{"formula": "ordered Ga0.5Al0.5N", "sg": "P3m1", "xc": "DFT-PBEsol", "remark": "without LO-TO splitting", "top optical phonon [cm⁻¹]": 698}
{"formula": "ZrSiC2", "sg": "P3m1", "xc": "MACE-MPA-0 (machine-learned potential)", "remark": "without LO-TO splitting", "top optical phonon [cm⁻¹]": 739}
{"formula": "CsPbBr2I", "sg": "P4/mmm", "xc": "PBE+D3", "remark": "without LO-TO splitting", "top optical phonon [cm⁻¹]": 83}
{"formula": "fluorite-type Al2Cu", "sg": "Fm-3m", "case": "(001) biaxial strain, ε∥ = -3%, ε⊥ = 0", "xc": "DFT-PBEsol", "remark": "without LO-TO splitting", "top optical phonon [cm⁻¹]": 336}
{"formula": "AgScO2", "sg": "I4_1/amd", "xc": "MACE-MPA-0+D3(BJ) (machine-learned potential)", "remark": "without LO-TO splitting", "top optical phonon [cm⁻¹]": 448}
{"formula": "YAlN2", "sg": "R-3m", "xc": "TPSS", "remark": "without LO-TO splitting", "top optical phonon [cm⁻¹]": 619}
{"formula": "B2 AlNi", "sg": "Pm-3m", "case": "(111)-plane biaxial strain: +4.5%", "xc": "EAM (force field)", "remark": "without LO-TO splitting", "top optical phonon [cm⁻¹]": 341}
{"formula": "SrSc2SnO6", "sg": "R32", "xc": "SevenNet-0 (machine-learned potential)", "remark": "without LO-TO splitting", "top optical phonon [cm⁻¹]": 689}
{"formula": "CuSeO4", "sg": "Cmcm", "xc": "CHGNet 0.3.0 (machine-learned potential)", "remark": "without LO-TO splitting", "top optical phonon [cm⁻¹]": 696}
{"formula": "α-cristobalite GeO2", "sg": "P4_12_12", "xc": "DFT-PBEsol", "remark": "without LO-TO splitting", "top optical phonon [cm⁻¹]": 909, "expt.": "GeO2 (rutile-type, P42/mnm): highest zone-centre phonon 873 cm⁻¹ (300 K, micro-Raman spectroscopy)"}
{"formula": "Cr7MoN8", "sg": "Cm", "xc": "MACE-MPA-0 (machine-learned potential)", "remark": "without LO-TO splitting", "top optical phonon [cm⁻¹]": 533}
{"formula": "elpasolite Cs2LiLaCl6", "case": "strained +0.75% in shear between [001] and [110]", "xc": "DFT-PBEsol", "remark": "without LO-TO splitting", "top optical phonon [cm⁻¹]": 275}
{"formula": "IrPt2Te6", "sg": "C2/m", "xc": "PET-OMAD-S (machine-learned potential)", "remark": "without LO-TO splitting", "top optical phonon [cm⁻¹]": 180}
{"formula": "SnC", "sg": "R3m", "xc": "MACE-MPA-0 (machine-learned potential)", "remark": "without LO-TO splitting", "top optical phonon [cm⁻¹]": 507}
{"formula": "Ge4SnS3Te2", "sg": "I4mm", "xc": "SevenNet-l3i5 (machine-learned potential)", "remark": "without LO-TO splitting", "top optical phonon [cm⁻¹]": 274}
{"formula": "MnFeCo3Ni3", "sg": "P-4m2", "xc": "MEAM (force field)", "remark": "without LO-TO splitting", "top optical phonon [cm⁻¹]": 298}